First-principles data

- VS2 (Pnnm): MACE-MPA-0 (machine-learned potential) volume 16.1 Å3/atom
- Fe2Co5Pt3 (P3m1): LDA electronic density of states near the Fermi level (within about 0.2 eV) 1.305 states/eV per atom, spin polarization near EF -38.82 %, maximum local spin moment 2.366 μ_B
- Mg4HfSiO8 (C2/m), at 16 GPa: PBE CBM effective mass 0.47 m_0
- CoFe7N2 (P4/mmm): SevenNet-l3i5 (machine-learned potential) volume 10.2 Å3/atom
- GaVC2 (R3m): PBE hole effective mass (harmonic mean over directions) 1.049 m_0, Hill shear modulus 64.22 GPa, E_VRH 170.2 GPa, c11 280.2 GPa, c12 127.7 GPa
- PdGeAs (F-43m), on the lattice of NiGeAs: LDA lowest zone-center optical phonon frequency (negative if imaginary) 200.2 cm^-1
- TaSi5C6 (P3m1): PBE lowest zone-center optical phonon frequency (negative if imaginary) 29.34 cm^-1
- Sr2HfRuO6 (C2/m): PBEsol formation energy per atom -2.69 eV/atom
- GeSiO4 (P2): r²SCAN lowest zone-center optical phonon frequency (negative if imaginary) 65.17 cm^-1, relative permittivity εr (electronic contribution, averaged over directions) 2.637, mean long-wavelength refractive index 1.624
- NaYBi6 (P4/mmm): PET-OMAD-S (machine-learned potential) (remark: without LO-TO splitting) highest Γ-point phonon frequency 136 cm^-1
- CdGeAs4P2 (P-6m2), at 12 GPa: PBE+D3(BJ) electronic density of states near the Fermi level (within about 0.2 eV) 0.262 states/eV per atom
- PtPdNi2Ge4 (Pm), +2% biaxial strain in the (001) plane, other dimensions held: PBEsol electronic density of states near the Fermi level (within about 0.2 eV) 0.293 states/eV per atom, strain energy per atom 11.72 meV atom⁻¹, mean in-plane stress σ∥ (positive = tensile) 6.306 GPa
- Pt2PdNiSi4 (Pm), (001) plane strained biaxially by +1.5%, remaining dimensions unchanged: r²SCAN electronic density of states near the Fermi level (within about 0.2 eV) 0.244 states/eV per atom
- LiAsO2 (P4mm): GW (G₀W₀@PBE) calculated band gap 2.23 eV
- GeSe, nanosheet: HSE06 calculated minimum vertical band gap 1.264 eV
- Ti3Pt (Pm-3n): r²SCAN calculated band gap 0.00 eV; vs observed: band gap = 0 eV (a metal, no gap)